DFT results

the study of adsorption in HSE06+D4 (starting from r²SCAN's structures) run on BaIrZn2 (010) (space group Cmcm) finished: O adsorption energy (HSE06+D4) = -0.91 eV, C adsorption energy (HSE06+D4) = 3.19 eV, E_ads(C) − E_ads(O) (HSE06+D4) = 4.10 eV
r2SCAN run on Mg4TeSe2S (space group Pmn21) finished: shear modulus G = 17 GPa, E-modulus = 45 GPa
r2SCAN run on Ag2CdSiS4 (space group Pc) finished: volume = 22.3 Å³/atom
r2SCAN run on ZrPtSn (space group F-43m) finished: volume = 21.6 Å³/atom
r2SCAN run on MgPd5Se (space group P4/mmm) finished: computed bandgap = 0.00 eV
r²SCAN, of the electrons alone, at long wavelengths run on Ga4As2O9 (space group Pbam) finished: optical refractive index = 1.936, optical birefringence = 0.028
r²SCAN+rVV10 run on ordered Mg0.8Cd0.2Te (space group P3m1), B at an interstitial site finished: Eb of one added B atom = -4.35 eV, ΔV on adding one B atom = 11.8 Å³, net spin moment change of the simulation cell after inserting one boron atom = 1 μB
r2SCAN run on hessite (disilver telluride) finished: shear modulus G = 16 GPa, E-modulus = 43 GPa
r²SCANh run on Bi16Mg7InO48 (space group Fmmm) finished: volume = 12.7 Å³/atom
r²SCAN+rVV10 run on copper magnesium tin selenide (space group I-42m) finished: volume = 23.7 Å³/atom
r²SCAN+U run on ZrWO4 (space group I41/amd) finished: ΔHf = -2.87 eV per atom
r²SCAN+rVV10 run on AuSn3Se2 (01-12) (space group P-3m1) finished: work function = 4.29 eV
DD-RSH-CAM with spin-orbit coupling run on potassium tetracyanothallate(III) (space group I41/a) finished: computed bandgap = 10.22 eV
HSE06 run on tetragonal double perovskite Sr2CaWO6 finished: computed bandgap = 4.56 eV; vs experimental value: Sr2CaWO6 (double perovskite, P21/c): band gap 3.51 eV (powder, optical gap quoted from earlier work)
HSE06 with spin-orbit coupling run on Ga2BiP (space group I-42d) finished: computed bandgap = 0.26 eV
HSE06 run on tetragonal samarium orthovanadate (space group I41/amd) finished: density = 5.25 g cm⁻³, ΔE vs. competing phases = -239 meV per atom